Calculations on NbCl3Br (C2/m) with HSEsol yield a calculated widest gap in the density of states around EF of 1.959 eV and a calculated gap between the highest occupied and lowest unoccupied levels of 1.959 eV.

Calculations on the Au_Cd defect in MgCd₃Te₄ (P4̄3m) (site fraction 1/12) with LDA yield a calculated widest gap in the density of states around EF of 0.558 eV and a calculated gap between the highest occupied and lowest unoccupied levels of 0.000 eV.

With HISS, we obtain for Rb substituting for K (3-fold site) in K7NbAs4 (Pmn21) (1 in 14) a calculated widest gap in the density of states around EF of 1.913 eV and a calculated gap between the highest occupied and lowest unoccupied levels of 1.913 eV. In experiments on undoped K7NbAs4 (Pmn21), the band gap is 1.8 eV.

With DSH, we obtain for the neutral Va_Ga defect in AuGaSe₂ (Cc) (supercell size: 32 atoms) (remark: doubtful: the moment doesn't fit the electron count, so bands are partly filled on this k-mesh) a calculated widest gap in the density of states around EF of 0.993 eV, a calculated gap between the highest occupied and lowest unoccupied levels of 0.000 eV, a net magnetic moment of the simulation cell (spin only) of 0.750 μ_B and a max. atomic spin moment ms of 0.253 μ_B.

With HSE06, we obtain for the neutral Clᵢ defect in SrBiO₂Cl (P2₁/m) (supercell size: 30 atoms) a calculated widest gap in the density of states around EF of 3.627 eV, a calculated gap between the highest occupied and lowest unoccupied levels of 1.010 eV, a net magnetic moment of the simulation cell (spin only) of 1 μ_B and a max. atomic spin moment ms of 0.178 μ_B. When undoped SrBiO2Cl (Cmcm) is measured, the band gap is 3.5 eV (powder).

Calculations on Si substituting for O in delafossite YCuO2 (R-3m) (6.25% Si) with HSE06 yield a calculated widest gap in the density of states around EF of 1.050 eV, a calculated gap between the highest occupied and lowest unoccupied levels of 1.050 eV, a net magnetic moment of the simulation cell (spin only) of 2 μ_B and a max. atomic spin moment ms of 0.372 μ_B. When undoped YCuO2 (phase not stated) is measured, the optical gap is 3.5 eV.

With r²SCAN+D3(BJ)-ATM, we obtain for the Sn_Sb defect (site 3 of 3) in Al₈P₂As₃Sb₃ (Cm) (site fraction 1/6) a calculated widest gap in the density of states around EF of 0.420 eV and a calculated gap between the highest occupied and lowest unoccupied levels of 0.000 eV.

With HSE06, we obtain for the Br_S defect in Ag₂HgSiSSe₃ (Cm) (site fraction 1/4) a calculated widest gap in the density of states around EF of 0.860 eV and a calculated gap between the highest occupied and lowest unoccupied levels of 0.000 eV.

With HSE06, we obtain for the neutral Va_P defect (site 2 of 6) in GaAl₆P₆As (R3m) (supercell size: 42 atoms) (remark: doubtful) a calculated widest gap in the density of states around EF of 0.702 eV, a net magnetic moment of the simulation cell (spin only) of 0.500 μ_B and a max. atomic spin moment ms of 0.054 μ_B.

With TASK, we obtain for SrO₂ (Cmcm) a calculated widest gap in the density of states around EF of 4.318 eV and a calculated gap between the highest occupied and lowest unoccupied levels of 4.318 eV.

Calculations on Se substituting for F (site 3 of 3) in K3Ni2F7 (I4/mmm) (1 in 14) with LDA+U (remark: not the ground state; doubtful: the moment doesn't fit the electron count, so bands are partly filled on this k-mesh) yield a calculated widest gap in the density of states around EF of 1.455 eV and a calculated gap between the highest occupied and lowest unoccupied levels of 0.000 eV.

Calculations on the Cd_Hg defect (site 1 of 2) in Hg₃ZrSe₂Cl₆ (P2₁/c) (site fraction 1/6) with B3PW91 yield a calculated widest gap in the density of states around EF of 3.928 eV and a calculated gap between the highest occupied and lowest unoccupied levels of 3.928 eV.

Calculations on the As_N defect in AgNCO (P2₁/m) (site fraction 1/8) with r²SCAN+D3(BJ) yield a calculated widest gap in the density of states around EF of 2.875 eV and a calculated gap between the highest occupied and lowest unoccupied levels of 2.875 eV.

Calculations on the Cl_Br defect in RbZn₂BO₃Br₂ (R32) (site fraction 1/8) with DD-RSH-CAM yield a calculated widest gap in the density of states around EF of 7.645 eV and a calculated gap between the highest occupied and lowest unoccupied levels of 7.645 eV. In experiments on undoped RbZn2BO3Br2 (R32), the optical gap is 5.79 eV (UV absorption edge).

Calculations on the Bi_Ge defect (site 3 of 3) in SnGe₃O₈ (Pmmm) (site fraction 1/9) with HSE06 yield a calculated widest gap in the density of states around EF of 1.620 eV and a calculated gap between the highest occupied and lowest unoccupied levels of 0.000 eV.

Calculations on SnGe₇ (P4̄m2) with HSE06 yield a calculated widest gap in the density of states around EF of 0.315 eV and a calculated gap between the highest occupied and lowest unoccupied levels of 0.315 eV. When SnGe7 (alloy, Fd-3m) is measured, the band gap is 0.44 eV (film, 295 K, micro-photoluminescence peak of the direct band-edge emission).

With HSE06, we obtain for the Bi_Se defect (site 4 of 4) in MgCd₂SSe₂ (Cm) (site fraction 1/12) a calculated widest gap in the density of states around EF of 0.895 eV, a calculated gap between the highest occupied and lowest unoccupied levels of 0.895 eV, a net magnetic moment of the simulation cell (spin only) of 1 μ_B and a max. atomic spin moment ms of 0.319 μ_B.

With SCAN+rVV10, we obtain for the In_Zn defect in Rb₄CdZnSn₂ (C2/m) (site fraction 1/4) a calculated widest gap in the density of states around EF of 0.204 eV and a calculated gap between the highest occupied and lowest unoccupied levels of 0.000 eV.

Calculations on the Au_Cu defect in CuBS₂ (I4̄2d) (site fraction 1/8) with WC yield a calculated widest gap in the density of states around EF of 1.663 eV and a calculated gap between the highest occupied and lowest unoccupied levels of 1.663 eV. Experiment gives undoped CuBS2 (I-42d) a band gap of 3.61 eV (powder, UV-Vis diffuse reflectance).

Calculations on the neutral Va_C defect in CdNiC₂O₆ (R3̄) (supercell size: 40 atoms) with SOGGA yield a calculated widest gap in the density of states around EF of 0.338 eV and a calculated gap between the highest occupied and lowest unoccupied levels of 0.051 eV.

Calculations on wolframite-type InVO₄ with HSE06 yield a calculated widest gap in the density of states around EF of 3.039 eV and a calculated gap between the highest occupied and lowest unoccupied levels of 3.039 eV.

With DD-r²SCANH, we obtain for the neutral Va_O defect (site 1 of 2) in MgZnO₂ (C222) (supercell size: 24 atoms) a calculated widest gap in the density of states around EF of 3.882 eV and a calculated gap between the highest occupied and lowest unoccupied levels of 3.882 eV. Experiment gives MgZnO2 (alloy, P63mc) a band gap of 4.5 eV (film).

Calculations on the neutral Va_Sn defect (site 2 of 2) in HfZrSn₂S₈ (P2/m) (supercell size: 24 atoms) with HSE06+D3(BJ) yield a calculated widest gap in the density of states around EF of 0.741 eV, a calculated gap between the highest occupied and lowest unoccupied levels of 0.741 eV, a net magnetic moment of the simulation cell (spin only) of 0.000 μ_B and a max. atomic spin moment ms of 0.000 μ_B.

With HSE06, we obtain for h-BN (P6₃/mmc) a calculated widest gap in the density of states around EF of 5.520 eV and a calculated gap between the highest occupied and lowest unoccupied levels of 5.520 eV. In experiments on it, the band gap is 6.4 eV (hexagonal, approximate).

Calculations on a neutral Ni vacancy in Li3SbNi2O6 (C2/m) (36-atom cell) with r²SCAN0 yield a calculated widest gap in the density of states around EF of 1.861 eV, a calculated gap between the highest occupied and lowest unoccupied levels of 0.000 eV, a net magnetic moment of the simulation cell (spin only) of 8 μ_B and a max. atomic spin moment ms of 1.760 μ_B.

With HISS, we obtain for BaZrSiO₅ (C2/c) a calculated widest gap in the density of states around EF of 6.586 eV and a calculated gap between the highest occupied and lowest unoccupied levels of 6.586 eV.

Calculations on Ga7P3As4 (R3) with DD-RSH-CAM yield a calculated widest gap in the density of states around EF of 1.912 eV and a calculated gap between the highest occupied and lowest unoccupied levels of 1.912 eV.

Calculations on the Ga_In defect in roquesite (CuInS₂) (25% Ga doping) with mBEEF yield a calculated widest gap in the density of states around EF of 0.702 eV and a calculated gap between the highest occupied and lowest unoccupied levels of 0.702 eV. When undoped CuInS2 (chalcopyrite, I-42d) is measured, the band gap is 1.55 eV (single crystal, optical absorption).

Calculations on the P_Se defect (site 5 of 5) in MgZn₅SSe₅ (Pm) (site fraction 1/10) with r²SCAN+D3(BJ)-ATM (remark: doubtful: the moment doesn't fit the electron count, so bands are partly filled on this k-mesh) yield a calculated widest gap in the density of states around EF of 1.923 eV and a calculated gap between the highest occupied and lowest unoccupied levels of 0.000 eV.

Calculations on cubic SrTiO₃ with HSE06 yield a calculated widest gap in the density of states around EF of 3.345 eV and a calculated gap between the highest occupied and lowest unoccupied levels of 3.345 eV. When it is measured, the band gap is 3.2 eV (cubic perovskite).

Calculations on NbSe2IBr (P-1) with PBEsol yield a calculated widest gap in the density of states around EF of 0.873 eV and a calculated gap between the highest occupied and lowest unoccupied levels of 0.873 eV.

With M06, we obtain for the neutral Va_Se defect (3-fold site) in Al₂Se₅ (C2/m) (supercell size: 42 atoms) (remark: doubtful: the cell's symmetry or starting geometry may have kept it from a lower structure) a calculated widest gap in the density of states around EF of 2.922 eV and a calculated gap between the highest occupied and lowest unoccupied levels of 2.922 eV.